Q: What does MACE-MPA-0+D3(BJ) (machine-learned potential) give for Mg2LuYP2O2 in P2/m, monoclinic?
A: The compression modulus is 106 GPa.

Experiment gives Sc2O3 (Ia-3) a refractive index of 1.91.
Q: What does HSE06+BSE give for Sc2O3 in C2/m, monoclinic?
A: The binding energy Eb of the lowest-energy direct exciton is 0.576 eV, the lowest dipole-allowed exciton energy is 5.120 eV and the BSE refractive index at 589 nm is 2.136.

Task: estimate the r²SCAN+D3(BJ) result for AlGa3Se2S2 in P3m1, trigonal (+1.2% strain applied along the [1-100] axis).
Answer: directionally averaged hole effective mass (harmonic mean) 0.453 m_e, E(ε) − E(0) 0.961 meV atom⁻¹ and uniaxial stress σ (positive in tension) 1.220 GPa

Task: estimate the N12 result for Co4Ir4Si3Ge in Pm, monoclinic.
Answer: calculated energy band gap 0.0 eV

Q: What does LAK give for BiYC3N6 in Cm, monoclinic (remark: doubtful)?
A: The me* is 0.83 m_e.

Task: estimate the GAM result for CoYF5 in C2/c, monoclinic.
Answer: magnetic moment 0.4 Bohr magnetons per atom

Task: estimate the PET-OMat-S (machine-learned potential) result for AgCo4Ir3 in Cm, monoclinic.
Answer: mean atomic volume 13 Å³ per atom

When NbN (P-6m2) at ambient pressure is measured, the volume is 10.44 Å³/atom (diffraction).
Task: estimate the PET-MAD-S 1.6 (machine-learned potential) result for WC-type NbN in P-6m2 (at 1.5 GPa).
Answer: mean atomic volume 11 Å³ per atom